formula & space group & theory & volume [Å3/atom] & observed \\
\hline
KCu3Te2 & P63/mmc & DFT (r2SCAN) & 30.8 & KCu3Te2 (C2/m): volume 23.66 Å³/atom (diffraction) \\
Ca2Mn(PO4)2·2H2O & P-1 & r2SCAN+U+rVV10 & 10.0 & - \\
Li2SnSe3 & P6322 & r2SCAN+rVV10 & 20.1 & Li2SnSe3 (Cc): volume 25.08 Å³/atom (173 K, diffraction) \\
K4Li2Cd2S5 & I-4m2 & r2SCAN+rVV10 & 23.7 & - \\
Hf2Ga3 & Fdd2 & DFT-PBE & 17.8 & volume 17.53 Å³/atom (diffraction) \\
IrCl2F4 & P-1 & DFT (r2SCAN) & 18.5 & - \\
TiNbOsB2 & Pnnm & DFT (r2SCAN) & 11.5 & - \\
Co3Zn5Ga4 & P4/mmm & DFT (r2SCAN) & 13.3 & - \\
TaFeAs & Pnma & DFT (r2SCAN) & 13.8 & - \\
Rb2AgCuCl6 & Fm-3m & r2SCAN+rVV10 & 23.9 & - \\
SiB5C & C2/m & DFT-PBE & 8.3 & - \\
InAlSe2 & I4/mcm & r2SCAN+rVV10 & 25.1 & - \\